Relaxed structures from a DFT study of Se on O's site in SrTiO3 (Pm-3m)

They can include metastable forms and reference structures, such as a clean host or a free molecule. Learned potentials proposed many of the starting structures, and made any amorphous part.

A periodic cell (O35SeSr12Ti12, charge +1, atomic moments summing to 0.8 μB), relaxed in r2SCAN with forces of up to 0.17 eV/Å left:
60
Lattice="3.9067 7.8133 3.9067 3.9067 3.9067 -7.8133 -3.9067 7.8133 -3.9067" pbc="T T T"
O 1.78 11.783 -9.783
O -0.022 9.713 -9.671
O 2.024 9.789 -7.821
Sr -0.001 11.672 -7.763
O 2.091 13.703 -7.82
Sr 3.952 11.69 -7.748
Sr 3.952 15.667 -7.706
Se 3.916 6.066 -5.995
O 0.024 9.847 -5.983
O 1.989 3.9 -5.867
Ti 1.605 5.78 -5.888
O -1.864 7.81 -5.862
O 1.745 7.755 -5.884
Ti 1.929 9.73 -5.872
O 2.09 11.69 -5.867
O 0.036 13.534 -5.932
Ti 1.989 13.672 -5.899
O 3.912 13.778 -5.941
O 3.93 9.541 -5.838
Ti -1.948 9.77 -5.784
O 5.741 11.701 -5.839
Ti 5.837 13.68 -5.817
O 1.85 15.629 -5.815
Sr 3.859 11.673 -3.971
Sr 0.042 11.778 -4.018
O 1.838 5.827 -3.901
Sr 0.006 7.796 -3.918
O 5.92 9.724 -3.904
O -1.617 9.776 -3.911
O 1.934 9.751 -3.918
O 1.992 13.642 -3.911
O 5.537 13.637 -3.902
Sr 3.851 15.667 -3.943
Sr -0.026 3.873 -3.826
Sr 3.958 7.927 -3.747
O 1.868 3.903 -1.952
Ti -1.965 5.936 -1.97
Ti 1.987 5.91 -2.022
O -0.024 6.028 -1.984
O 3.923 9.921 -2.022
O -1.544 11.71 -1.955
Ti 1.829 13.68 -1.983
O -0.023 13.856 -2.031
O -1.882 3.924 -1.947
O 2.203 7.789 -1.945
O 0.179 9.391 -1.851
Ti -1.561 9.829 -1.93
Ti 2.043 9.804 -1.925
Ti 5.88 9.775 -1.906
O 1.716 11.687 -1.941
O 3.726 13.464 -1.81
O -0.01 1.882 -1.729
Sr -0.007 4.125 -0.233
O 1.921 5.848 -0.012
Sr 3.913 7.835 0.017
O 2.091 9.759 0.029
O 5.75 9.78 0.02
O 1.806 13.688 0.015
Ti 1.936 5.832 1.932
Sr 3.849 7.708 3.824
